Experimentally, AgCl (Fm-3m) has a volume of 21.33 Å³/atom (diffraction). rock salt AgCl was studied in PW91, where its average volume per atom equals 22.0 Å3/atom.